Calculated properties

| formula | symmetry | system | functional | calculated minimum direct band gap [eV] | measured |
|---|---|---|---|---|---|
| Sb4SeTe5 | - | sheet, +0.5% biaxial strain in its plane | GLLB-SC | 1.327 | - |
| Na2Se | P63/mmc | at 0.5 GPa | PBEsol | 1.050 | - |
| CsI (cesium iodide) | Pm-3m | on the lattice of CsBr | PBEsol | 3.672 | unstrained CsI (B2 (CsCl-type), Pm-3m): band gap 6.3 eV |
| CdMg3Te4 (cadmium magnesium telluride) | P-4m2 | - | PBEsol | 1.818 | CdMg3Te4 (alloy, F-43m): band gap 2.8 eV (film) |
| anatase HfO2 | - | - | HSE06@PBE | 6.453 | HfO2 (monoclinic, P21/c): smallest direct gap 5.61 eV (powder, 300 K, diffuse reflectance) |
| LiNbO3-type ZnGeO3 | R3c | -2% biaxial strain in the (10-10) plane | GLLB-SC | 3.200 | - |
| hexagonal La2O3 | - | - | HSE06@PBE | 5.895 | La2O3 (C-form, Ia-3): optical gap 5.6 eV (film, onset of strong absorption, UV absorption edge) |
| 2H-WSe2 | - | +1.5% biaxial strain in the (0001) plane, other dimensions held | PBE0 | 2.656 | unstrained WSe2 (P63/mmc): smallest direct gap 1.62 eV (spectroscopic ellipsometry) |